Task: estimate the HSE result for Zn₄Pd₄CaBa (#65).
Answer: theoretical band gap 0.00 eV

Q: What does PBEsol+SOC give for Al₅TiY₄ (#123)?
A: The theoretical band gap is 0.00 eV.

Task: estimate the GGA-PBEsol result for SiGe (#69).
Answer: theoretical band gap 0.00 eV
In the lab, Si0.5Ge0.5 (alloy, amorphous) shows an optical gap of 1.43 eV (film, hydrogenated a-Si,Ge:H, about 50 at.% Ge, magnetron sputtered, Tauc plot).

Task: estimate the HSE result for ZnCd₂S₂Te (#119).
Answer: theoretical band gap 1.45 eV

Q: What does WC give for HfCaSb (#129)?
A: The theoretical band gap is 0.00 eV.

Q: What does HISS give for HgMg₂STe₂ (#44)?
A: The theoretical band gap is 2.13 eV.

Task: estimate the HSEsol result for YLaC₄ (#65).
Answer: theoretical band gap 0.00 eV

Q: What does GGA-PBEsol give for CdZnSSe (#8) (under biaxial strain of -0.5% in the (001) plane)?
A: The theoretical band gap is 1.02 eV.
In experiments on Cd0.5Zn0.5S0.5Se0.5 (wurtzite, P63mc), the band gap is 2.45 eV (film, 300 K, optical transmission).

Task: estimate the QSGW result for InKCl₄ (#82).
Answer: theoretical band gap 7.46 eV

Q: What does HSE give for SnInPt₂ (#123) (fixed Rh₂InSn cell)?
A: The theoretical band gap is 0.00 eV.

Q: What does evGW0@r²SCAN give for Al₂In₂As₃Sb (#25)?
A: The theoretical band gap is 1.23 eV.

Task: estimate the GGA-PBEsol result for TaHfAsP (#187).
Answer: theoretical band gap 0.00 eV

Q: What does LDA give for NbZr (#227)?
A: The theoretical band gap is 0.00 eV.

Q: What does GLLB-SC give for ZrSnC2 (P3m1)?
A: The theoretical band gap is 2.70 eV.

Q: What does GGA-PBEsol give for BeHgS₂ (#8)?
A: The theoretical band gap is 1.11 eV.

Task: estimate the HSEsol+SOC result for Ag₂LiMg₄ (#166) (fixed Mg₄PdAg₂ cell).
Answer: theoretical band gap 0.00 eV

Q: What does HSE give for CaMg₂NBi (#123) (fixed CaMg₂NSb cell)?
A: The theoretical band gap is 0.18 eV.

Q: What does r²SCAN give for Al₃Ga₂TlAs₆ (#156)?
A: The theoretical band gap is 0.40 eV.

Task: estimate the HSE12 result for RuSbAs (#31) (fixed NiSbAs cell).
Answer: theoretical band gap 0.00 eV

Task: estimate the HSE result for SrGeSn2O6 (Imm2).
Answer: theoretical band gap 2.43 eV

Q: What does optB88-vdW give for Ir₂YMg₂ (#139)?
A: The theoretical band gap is 0.00 eV.

Task: estimate the HSE result for Al₂Ga₃As₂Sb₃ (#160).
Answer: theoretical band gap 0.89 eV

Q: What does HSE give for rock-salt barium monoxide (#225)?
A: The theoretical band gap is 3.34 eV.
Experimentally, it has a band gap of 4.2 eV (single crystal).

Q: What does HSE give for PbZnBeTe₃ (#9)?
A: The theoretical band gap is 1.58 eV.

Q: What does rSCAN give for SnGeSi (C2/m) (-2.4% biaxial strain in the (100) plane) (remark: doubtful: the gap is so narrow that the bands may be crossed or inverted)?
A: The theoretical band gap is 0.02 eV.

Q: What does MS-B86bl give for Ga₄As₃Sb (#115) (fixed In₄As₃Sb cell)?
A: The theoretical band gap is 0.00 eV.
Experiment gives GaAs0.75Sb0.25 (alloy, F-43m) a band gap of 1.08 eV (film, 300 K, photoemission).

Task: estimate the HSE06+D3(BJ) result for gallium sesquisulfide (Ga₂S₃) (#12).
Answer: theoretical band gap 2.37 eV
In the lab, Ga2S3 (α) shows a band gap of 3.42 eV (77 K, transmission and reflectivity).

Q: What does r²SCAN give for cubic manganese hexafluorozirconate (#225) (under biaxial strain of +1% in the (001) plane)?
A: The theoretical band gap is 3.51 eV.

Q: What does HSE give for PbSr₃S₄ (#123)?
A: The theoretical band gap is 1.96 eV.

Q: What does HSE give for ZnGePAs (#8)?
A: The theoretical band gap is 0.00 eV.

Q: What does HISS give for TlWOI₂Br₂ (#12)?
A: The theoretical band gap is 0.00 eV.

Task: estimate the r²SCAN result for Mo₃V₂ (#166).
Answer: theoretical band gap 0.00 eV